Formula & Space group & Case & Theory & Result & observed \\
\hline
LiCoAsO4 & Pnma & - & PBE+U & unit-cell edge length a 10.73 Å; lattice constant b 5.970 Å; unit cell dimension c 4.938 Å & a = 10.461, b = 5.997, c = 4.887 Å (powder XRD, on the paper's own axes) \\
PdTaNbS6 & - & two-dimensional crystal, +6% uniaxial strain along the shortest lattice vector, other dimensions fixed & PBEsol & workfunction 6.0 eV & - \\
CdZnSe2 & R3m & -1% biaxial strain in the (0001) plane & PET-OMAD-S+D3(BJ) (machine-learned potential) & lowest zone-center optical phonon frequency (negative if imaginary) 37.83 cm-1 & - \\
NbO2 & I4_1/amd, #141 & - & r2SCAN & atomic volume 12 Å³/atom & NbO2 (I41/a): volume = 11.72 Å³/atom (diffraction) \\